{"formula": "Al2Si7C7N2", "sg": "No. 31", "xc": "r2SCAN", "cutoff MFP giving half of the total lattice thermal conductivity at 300 K by the BTE with the r2SCAN meta-GGA [nm]": 321.8, "Tr(κL)/3 of the isotopically pure material at 300 K (BTE, r2SCAN functional) [W m-1 K-1]": 292.25, "r2SCAN BTE 4ph share of heat-carrying phonon scattering at T = 300 K [%]": 1.4}
{"formula": "Sn4Ge4SeS7", "sg": "No. 6", "xc": "rev-vdW-DF2", "mass per unit volume [g/cm^3]": 4.81, "E_compound − E_competing phases [meV per atom]": 5}
{"formula": "Bi3Se4", "sg": "No. 166", "experiment": "formation enthalpy -204.5 kJ/mol, or -0.3028 eV/atom (powder, 298 K, EMF of concentration cells)", "xc": "optB86b-vdW", "ΔEf [eV per atom]": -0.32}
{"formula": "Zn4Pt", "sg": "No. 63", "case": "(151)-oriented surface", "xc": "r2SCAN", "work function Φ [eV]": 4.71}
{"formula": "ZnCdS2", "sg": "No. 122", "xc": "r2SCAN+rVV10", "shear modulus [GPa]": 24, "modulus of elasticity [GPa]": 65}
{"formula": "FeSbP4O14", "sg": "No. 33", "xc": "harmonic phonons (r2SCAN+U, with PBEsol+U's Born charges)", "RMS displacement of Fe along one axis at 298 K (r2SCAN+U) [Å]": 0.075, "average vibrational frequency of Fe atoms (r2SCAN+U) [1/cm]": 239}
{"formula": "TlBiO2", "sg": "P2/c", "xc": "r2SCAN", "net magnetic moment μ [μ_B/atom]": 0.00}
{"formula": "ruthenium tetraphosphide", "sg": "No. 19", "case": "temperature: 300", "xc": "Boltzmann equation in PET-MAD, on a structure that the potential relaxed and DFT didn't", "mean phonon thermal conductivity κph at 300 K from the Peierls-Boltzmann equation with a learned interatomic potential [W m-1 K-1]": 15.88, "Tr(κL)/3 of the isotope-pure crystal at 300 K from the phonon Boltzmann equation with an ML interatomic potential [W m-1 K-1]": 16.36, "MLIP-BTE average phonon linewidth normalized by frequency at 300 K [%]": 0.52, "relative coherence contribution to the lattice thermal conductivity at 300 K (BTE, machine-learned potential) [%]": 3.78, "τ_4ph⁻¹/τ_tot⁻¹ for heat-carrying phonons at T = 300 K (machine-learned potential, Boltzmann equation) [%]": 3.2, "phonon mean free path at 50% cumulative lattice thermal conductivity at 300 K (BTE, machine-learning potential) [nm]": 95.2}
{"formula": "Pb2Pd3Sb", "sg": "No. 194", "xc": "PBEsol", "K0 [GPa]": 107}
{"formula": "AlZn2CsTe4", "sg": "No. 13", "xc": "HSEsol", "calculated Eg [eV]": 2.98}
{"formula": "In6ZnSiAs2Se9", "sg": "No. 156", "xc": "r2SCAN, of the electrons alone, at long wavelengths", "n_max − n_min": 0.038, "refractive index": 2.555}
{"formula": "HfSiP", "sg": "No. 63", "xc": "a learned potential, on a structure that the potential relaxed and DFT didn't", "volume of the MLFF-optimized structure without DFT optimization [Å3/atom]": 15.96, "E_f (MLIP energy and geometry, not DFT-relaxed) [eV per atom]": -0.648, "ML-potential decomposition energy (negative if stable, structure relaxed by the potential and not by DFT) [meV per atom]": 313}
{"formula": "NbSbO5", "sg": "No. 9", "case": "temperature: 300", "xc": "HSE06", "largest principal value of the lattice thermal conductivity tensor at 300 K (HSE06, phonon BTE) [W m-1 K-1]": 17.43, "isotopically pure mean κL at 300 K (HSE06, BTE) [W m-1 K-1]": 13.53, "fraction of the scattering of heat-carrying phonons arising from four-phonon (4ph) processes in an HSE06 Boltzmann transport calculation at 300 K [%]": 3.0, "phonon MFP at 50% of cumulative κL at 300 K from the HSE06 Boltzmann transport equation [nm]": 75.0, "κL along a at 300 K (HSE06, BTE) [W m-1 K-1]": 9.86, "lattice thermal conductivity along the b axis at 300 K from the Boltzmann transport equation with HSE06 [W m-1 K-1]": 14.27}
{"formula": "Cu2MgSiTe4", "sg": "I-42m", "xc": "HSE06", "calculated Eg [eV]": 1.57}
{"formula": "CaNiCo2O6", "sg": "P-31m", "xc": "DD-r2SCANH", "lowest direct band-to-band transition energy minus band gap in DD-r2SCANH [eV]": 0.05}
{"formula": "Ta3VMo2Si12", "sg": "C222", "xc": "r2SCAN", "cell volume per atom [Å3/atom]": 13.7}
{"formula": "RbCs3Te3S3", "sg": "No. 1", "xc": "r2SCAN+rVV10", "shear modulus [GPa]": 9, "modulus of elasticity [GPa]": 23}
{"formula": "AlZnNi3Ge5", "sg": "No. 71", "xc": "PBEsol", "ΔEf [eV per atom]": -0.23}
{"formula": "Ag2HgThTi4O12", "sg": "Immm", "xc": "r2SCANh", "net magnetic moment μ [μ_B/atom]": 0.00}
{"formula": "VThO4Br", "sg": "No. 63", "xc": "r2SCAN+rVV10", "mass per unit volume [g/cm^3]": 5.67, "E_compound − E_competing phases [meV per atom]": 9, "cohesive energy of the solid [eV per atom]": 6.49}
{"formula": "Ti4Pd3BaO12", "sg": "No. 197", "xc": "HSE06", "calculated Eg [eV]": 1.99}
{"formula": "NiCuAl4", "sg": "P4/mmm", "case": "(112) surface, no spin", "xc": "r2SCAN", "work function Φ [eV]": 4.53}
{"formula": "Tm11S14", "sg": "No. 12", "xc": "r2SCAN", "mass per unit volume [g/cm^3]": 7.06, "E_compound − E_competing phases [meV per atom]": 33, "total density of states (TDOS) at EF [per eV per atom]": 0.28}
{"formula": "silver metavanadate", "sg": "No. 161", "xc": "r2SCAN+U", "calculated lowest direct bandgap [eV]": 1.85}